* zinc(II) oxide(10-10) surface, 8.5-Å-thick slab: PBE ionization potential 5.81 eV [experiment: ionisation energy 7.82 eV ((10-10) face)]
* Mg2AsCl(11-20) surface in R3m, #160, 8.7-Å-thick slab: RPBE ionization potential 5.22 eV
* InAlO3(11-20) surface in R3c, #161, 5.1-Å-thick slab: revPBE+D3(BJ) ionization potential 6.18 eV
* LiPS3(110) surface in C2/m, #12, 16.9-Å-thick slab: PBE ionization potential 6.43 eV
* K2NaCl3(11-20) surface in P-3m1, #164, 8.6-Å-thick slab: PBE ionization potential 5.98 eV
* aluminum monotelluride, isolated sheet: r²SCAN ionization potential 5.00 eV
* TlBS3(010) surface in P21/c, #14, 17.6-Å-thick slab: r²SCAN ionization potential 4.92 eV
* Ba2Li2CS(11-20) surface in P-6m2, #187, 8.3-Å-thick slab: LDA ionization potential 2.42 eV
* BiSb3Se6, neutral V(Se) defect (site 1 of 6) in a sheet, supercell size: 20 atoms: HSE03 ionization potential 5.04 eV
* GaAlS3(100) surface in C2/m, #12, 22.7-Å-thick slab: PBEsol+D3 ionization potential 6.10 eV
* rh-indium(III) oxide(10-11) surface, 9.2-Å-thick slab: PBE ionization potential 6.59 eV [experiment: In2O3 (Ia-3): ionisation energy 8.15 eV]
* CdI2-type manganese iodide, isolated sheet, 3 monolayers: r²SCAN (remark: not the ground state) ionization potential 5.75 eV
* BaAg2SnS4(010) surface in I222, #23, 7.1-Å-thick slab: WC ionization potential 5.77 eV
* ruthenium ditelluride(001) surface in Pa-3, #205, 6.5-Å-thick slab: PBE0@PBE ionization potential 5.70 eV
* orthorhombic ytterbium dihydride(001) surface, 9.8-Å-thick slab: HSE06 (remark: 4f levels left out) ionization potential 5.03 eV
* AlGa2N3(100) surface in Imm2, #44, 9.5-Å-thick slab: r²SCAN ionization potential 5.92 eV
* rock-salt strontium sulphide(001) surface in Fm-3m, #225, 8.9-Å-thick slab: r²SCAN ionization potential 4.68 eV
* Janus SnSSe, isolated sheet, 3 monolayers: LDA (remark: doubtful) ionization potential 6.41 eV
* TiGeO4(001) surface in P-421m, #113, 17.6-Å-thick slab: PBEsol ionization potential 5.76 eV
* TaNbO5(010) surface in P21/m, #11, 3.8-Å-thick slab: HSE06@PBE ionization potential 7.93 eV
* wurtzite cadmium sulphide(10-10) surface, 3.6-Å-thick slab: PBE+D3(BJ) ionization potential 5.80 eV [experiment: CdS (P63mc): ionisation energy 7.26 eV (photoemission)]
* BaCd2P2(10-11) surface in P-3m1, #164, 3.4-Å-thick slab: LAK ionization potential 4.05 eV
* Al5InSb6(10-10) surface in P31m, #157, 6.5-Å-thick slab: PBE+D4 ionization potential 5.04 eV
* tin(IV) sulfide(110) surface in I-42d, #122, 10.2-Å-thick slab: HSE06@PBE ionization potential 7.24 eV [experiment: SnS2 (P-3m1): ionisation energy 6.44 eV (single crystal, 300 K, slight surface contamination, possible band bending, XPS)]
* NaCl-type calcium telluride(110) surface, 15.6-Å-thick slab: revPBE ionization potential 4.16 eV
* titanium(III) chloride, Sn(Ti) defect in a sheet, doped with 12.5% tin: PBE ionization potential 5.36 eV
* AuInSe2 in R3m, sheet, 1 layer: PBE+D3(BJ) (remark: doubtful: the k-points may have missed a band edge, or a crossing of bands) ionization potential 4.54 eV
* AgGaNBr in R3m, (11-20) surface, 10.0 Å film: HSE06 ionization potential 6.95 eV
* tetragonal barium tungstate(001) surface, 6.5-Å-thick slab: HSE06@PBE ionization potential 8.06 eV
* thallium bismuth telluride(10-10) surface in R-3m, #166, 5.3-Å-thick slab: RPBE ionization potential 4.50 eV
* rutile stannic oxide(100) surface, 11.9-Å-thick slab: PBEsol ionization potential 8.07 eV [experiment: SnO2 (P42/mnm): ionisation energy 7.9 eV]
* BiSbSeTe2 in Cm, (010) surface, 4.3 Å film: PBEsol ionization potential 4.83 eV